formula & symmetry & system & method & atomic volume [Å³ per atom] & expt. \\
\hline
coesite (silicon(IV) oxide) & - & - & rigid-ion Morse (force field) & 11.6 & volume = 12.71 Å³/atom (diffraction) \\
NaH3N3C3O3Cl & R3m & -1.5% biaxial strain in the (0001) plane & PBEsol & 13.6 & - \\
CdY₂O₄ & Cmcm & - & PBEsol & 13.7 & - \\
Ni₂Te & P6₃/mmc & - & HISS & 15.1 & - \\